First-principles data

We ran SevenNet-0+D3(BJ) (machine-learned potential) on AcScSO6 (P312) and found that its elastic stiffness coefficient c$_{44}$ is 49.19 GPa, its Voigt-Reuss-Hill Poisson ratio ν$_{VRH}$ is 0.339, its longitudinal acoustic velocity (polycrystalline average) is 5.570 km s⁻¹, its v$_t$ (polycrystal) is 2.746 km s⁻¹ and its θ$_D$ from elastic constants is 391.6 K.

We ran MEAM (force field) on Cu3Au-type Cu$_3$Pt ((001) plane strained biaxially by +1.2%) and found that its atomic volume is 13 Å³ per atom.

When Cu$_2$Rh$_4$Zr$_5$Hf (I4mm, no. 107) is calculated with r2SCAN, the atomic volume is 17 Å³ per atom.

We ran SevenNet-l3i5+D3(BJ) (machine-learned potential) on gamma-gallium selenide and found that its lowest Γ-point phonon frequency excluding acoustic modes (imaginary reported as negative) is 46.36 cm^-1.

We ran SCAN on Cd$_2$Mg$_2$Se$_3$Te (Pm, no. 6) and found that its effective mass of electrons is 0.15 mₑ.

When Hg$_2$Cd$_3$SeTe$_4$ (R3m, no. 160) ((10-10) plane strained biaxially by -2.4%) is calculated with HISS, the atomic volume is 33 Å³ per atom.

When Ru$_3$Mo (P6$_3$/mmc, no. 194) is calculated with r²SCAN+rVV10, the N(E) within ~0.2 eV of E$_F$ is 0.962 states/eV per atom.

When PbCaK$_2$O$_4$ (P2/m, no. 10) is calculated with PBEsol, the bulk modulus B is 75 GPa.

When Al$_2$RuTi (Fm-3m, no. 225) is calculated with PBEsol, the N(E) within ~0.2 eV of E$_F$ is 1.102 states/eV per atom, the avg. Fermi velocity v$_F$ is 2.406 10⁵ m/s, the spin polarization near E$_F$ is 54.13 % and the maximum spin magnetic moment on a single atom is 0.362 Bohr magnetons.

We ran r2SCAN on MgHfB$_4$ (P6/mmm, no. 191) (superlattice period 1 + 1) and found that its intrinsic resistivity at 300 K is 7 μΩ-cm.

When AlInScN$_3$ (P3m1, no. 156) is calculated with HSE06, the theoretical direct gap E$_g$,dir is 3.497 eV.

We ran PBEsol on MoHfGe (Pnma, no. 62) (under biaxial strain of +1% in the (010) plane, other dimensions fixed) and found that its N(E) within ~0.4 eV of E$_F$ is 0.476 states/eV per atom, its strain energy is 4.471 meV atom⁻¹ and its ⟨σ$_∥$⟩ (tension positive) is 4.162 GPa.

When Mg$_2$Sb$_2$O$_7$ (C2/m, no. 12) is calculated with PBEsol, the effective mass of electrons is 0.34 mₑ.

When AuTi$_2$ (I4/mmm, no. 139) is calculated with HSE06 (remark: without LO-TO splitting), the highest optical phonon frequency at Γ is 317 cm^-1.

When indium phosphide (P4$_2$/mnm, no. 136) is calculated with Vashishta (force field), the atomic volume is 28 Å³ per atom. Experimentally, InP (F-43m) has a volume of 25.27 Å³/atom (diffraction).

When W$_7$Mo (P4/mmm, no. 123) is calculated with r2SCAN, the atomic volume is 16 Å³ per atom.

When AlAuSeS (Pma2, no. 28) is calculated with r²SCAN+D3(BJ), the directionally averaged hole effective mass (harmonic mean) is 0.331 mₑ, the highest phonon frequency at q = 0 for the cell used in the calculation is 491.4 cm^-1 and the energy of mixing ΔE$_{mix}$ (reference states: AuAlS$_2$ and AuAlSe$_2$, both in space group Pccm) is 1.746 meV atom⁻¹.

When GaCuAu$_4$As (P4/mmm, no. 123) is calculated with HISS+SOC (remark: doubtful: it relaxed to a cell whose proportions differ from the given one's by over 8%), the theoretical bandgap energy is 0.0 eV.

We ran PBEsol+D3 on GaInNa$_2$H$_4$ (Amm2, no. 38) (+1.6% axial strain in the [001] direction) and found that its strain energy is 0.444 meV atom⁻¹ and its uniaxial stress (+ tensile, − compressive) is 0.563 GPa.

When Zn$_5$CdO$_6$ (C222, no. 21) is calculated with r²SCAN+D3(BJ)-ATM, the theoretical direct gap E$_g$,dir is 0.831 eV.

When Zr$_2$Cu$_4$Se$_3$S$_3$ (Cm, no. 8) ((001) plane strained biaxially by -4.5%) is calculated with MN15, the theoretical direct gap E$_g$,dir is 2.582 eV.

When GaKC$_2$O$_6$ (R-3, no. 148) (at the lattice parameters of KAlC$_2$O$_6$) is calculated with r2SCAN, the lowest Γ-point phonon frequency excluding acoustic modes (imaginary reported as negative) is 129.6 cm^-1, the average high-frequency dielectric constant is 2.667, the n$_∞$ (orientational average) is 1.633 and the birefringence (n$_e$ − n$_o$) is -0.210.

When CaInF6 (Fm-3m) is calculated with PBEsol, the ΔH$_f$ is -2.6 eV/atom.

When Al$_2$PtRu (P4/mmm, no. 123) is calculated with PBEsol, the θ$_D$ from elastic constants is 451.2 K.